CdCl2-type NiI2: theory against experiment

Band gap
- lab: 1.58 eV (7 K, photocurrent spectroscopy)
- lab: 1.7 eV (charge-transfer gap)
- calculated, r2SCAN+U+rVV10: 1.63 eV
- calculated, GW (G0W0 from r2SCAN): 2.16 eV
- calculated, PBE: 0.40 eV
- calculated, r²SCAN: 1.19 eV
- calculated, LDA: 0.00 eV
- calculated, OFR2: 0.64 eV
- calculated, HSEsol: 2.19 eV
- calculated, RPBE: 0.59 eV
- calculated, rev-vdW-DF2: 0.15 eV
- calculated, rVV10: 0.36 eV
- calculated, PBE+D3: 0.27 eV
- calculated, HSE06: 2.35 eV
- calculated, BEEF-vdW: 0.57 eV
- calculated, PBE0: 3.17 eV

Formation energy
- lab: -22.4 kcal/mol, or -0.324 eV/atom (formation enthalpy, 298 K)
- lab: -90 kJ/mol, or -0.311 eV/atom (formation enthalpy, trigonal, 298 K)
- lab: -86 kJ/mol, or -0.297 eV/atom (formation enthalpy, hexagonal)
- calculated, HSE06, corrected for spin-orbit coupling: -0.612 eV/atom
- calculated, LDA: -0.083 eV/atom
- calculated, MS2: -0.312 eV/atom
- calculated, HSE06: -0.626 eV/atom
- calculated, r2SCAN, corrected for spin-orbit coupling: -0.33 eV/atom
- calculated, PBE: -0.13 eV/atom
- calculated, rVV10: -0.122 eV/atom
- calculated, optB86b-vdW: -0.119 eV/atom
- calculated, PBE0: -0.638 eV/atom
- calculated, HSE06+D3: -0.6 eV/atom
- calculated, r2SCAN+D3: -0.33 eV/atom
- calculated, r2SCAN+U+rVV10, corrected for spin-orbit coupling: -0.267 eV/atom
- calculated, PBEsol: -0.113 eV/atom
- calculated, r²SCAN: -0.347 eV/atom

Static dielectric constant
- lab: 6.2 (along c, infrared reflectivity)
- lab: 8 (in the basal plane, infrared reflectivity)
- calculated, HSEsol: 6.83
- calculated, RPBE: 6.94
- calculated, PBE0: 6.23
- calculated, HSE06+D3: 7.34
- calculated, r2SCAN+D3, with HSE06's ε∞: 7.01
- calculated, PBEsol: 20.3
- calculated, PBE+D3: 14.3
- calculated, r2SCAN+D4, with HSE06's ε∞: 6.95
- calculated, PBE+U: 6.75
- calculated, r2SCAN+rVV10, with HSE06's ε∞: 7.02
- calculated, PBE: 8.84
- calculated, r2SCAN+U+rVV10 and HSE06: 7.2
- calculated, r2SCAN+U+rVV10, with HSE06's ε∞: 7.18
- calculated, r2SCAN, with HSE06's ε∞: 6.7